Simulation summary

[PBE] MnP-type IrSi [No. 62], Si-site As, 1-in-16 replacement: length of lattice vector a = 5.551 Å, b = 3.370 Å, c = 6.245 Å, ⟨dNN⟩ (dopant site, 8-fold coordination) = 2.626 Å, relative variation of the volume per atom = 1.336 %
[r2SCAN] HgCd2STe2 [P3m1], I substituting for Te (next to 1 Cd and 3 Hg), 1 in 8: length of lattice vector a = 4.500 Å, c = 11.12 Å, ⟨dNN⟩ (dopant site, 4-fold coordination) = 3.109 Å, relative variation of the volume per atom = 1.876 %
[PBEsol] SnSb (tin antimonide), slab cut parallel to the (100) plane, roughly 15 angstroms thick: length of lattice vector a = 3.134 Å, b = 5.948 Å, mean nearest-neighbour distance = 3.029 Å, out-of-plane distance between the outermost atoms = 12.10 Å
[r2SCAN] orthorhombic YAuGe (yttrium gold germanide) [No. 36], Y-site Lu, 1-in-8 replacement: length of lattice vector a = 4.420 Å, b = 7.653 Å, c = 7.379 Å, ⟨dNN⟩ (dopant site, 14-fold coordination) = 3.215 Å, relative variation of the volume per atom = -0.616 %
[PBEsol] cubic Rb2CrF6 (rubidium chromium fluoride) [No. 225]: length of lattice vector a = 8.468 Å, volumetric mass density = 3.685 g/cm^3, mean nearest-neighbour distance = 2.092 Å, mean bond length at the Rb site for 12-fold coordination = 3.008 Å [observed: a = 8.523 Å (diffraction)]
[r2SCAN] rhombohedral B2NP [No. 160], P-site C, 1-in-7 replacement: length of lattice vector a = 2.849 Å, c = 14.27 Å, ⟨dNN⟩ (dopant site, 4-fold coordination) = 1.629 Å, relative variation of the volume per atom = -4.980 %
[PBE] trigonal Zn6S5Se [No. 156], Zn-site Al (site 4 of 6), 1-in-18 replacement: length of lattice vector a = 3.901 Å, c = 19.11 Å, ⟨dNN⟩ (dopant site, 4-fold coordination) = 2.317 Å, relative variation of the volume per atom = 1.515 %
[PBEsol] trigonal ordered Si0.5Sn0.5 [No. 156]: length of lattice vector a = 4.199 Å, c = 10.51 Å